First-principles data

Compound  Symmetry  Method  Result  experiment
zincblende zinc telluride (100)  -  r2SCAN meta-GGA  surface energy 0.5 J/m²  ZnTe (F-43m): surface energy = 0.56 J/m² ((110) face, fracture energy, fracture experiments)
ScAl2Ge  I4/mmm  r2SCAN meta-GGA  shear modulus 71 GPa; Young's modulus 169 GPa  -
orthorhombic ScInHfO5  Pnma  HSE06 hybrid DFT  computed least direct gap 4.03 eV; computed band gap with spin-orbit coupling 4.01 eV; density 6.96 g/cm³; energy above competing phases 153 meV/atom  -
monoclinic LiSm2SbO6  P2_1/c  r2SCAN meta-GGA  density 7.14 g/cm³; energy above competing phases 4 meV/atom  -
tetragonal Ti4ON (112)  I4_1md  r2SCAN meta-GGA  surface energy 2.3 J/m²  -
LaNiSnH2  P63/mmc  r2SCAN meta-GGA  net moment 0.0 μB per atom  -
rhombohedral SrHf(BO3)2  R-3  r2SCAN+U, at the ground state's structure  estimated depth of Eu²⁺'s 5d level below the conduction band 0.64 eV  -
monoclinic K2BeSiS4  P2/c  r2SCAN meta-GGA  energy of formation -1.3 eV per atom  -
tetragonal Pt11Ge6 (001)  P-4m2  r2SCAN meta-GGA  surface energy 0.9 J/m²  -
trigonal MgBe2(PO4)2  P-3  r2SCAN meta-GGA  volume 10 Å³ per atom  -
TeO3  Fd-3m  HSE06 hybrid DFT  computed least direct gap 2.62 eV; computed band gap with spin-orbit coupling 2.26 eV  TeO3 (VF3-type rhombohedral (phase I, beta-TeO3), R-3c): band gap = 3.25 eV (powder)
cubic K4Ge3Si20  Pm-3n  r2SCAN meta-GGA  volume 21 Å³ per atom  -
Zr2WC3  C2/m  r2SCAN meta-GGA  energy of formation -0.7 eV per atom  -
cubic ThCu4Zn  F-43m  r2SCAN meta-GGA  volume 15 Å³ per atom  -
trigonal Hf12GaC9Bi6  P-31m  r2SCAN meta-GGA  energy of formation -0.8 eV per atom  -
trigonal Cs4Zr5O12  P-3m1  r2SCAN+rVV10  net moment 0.0 μB per atom  -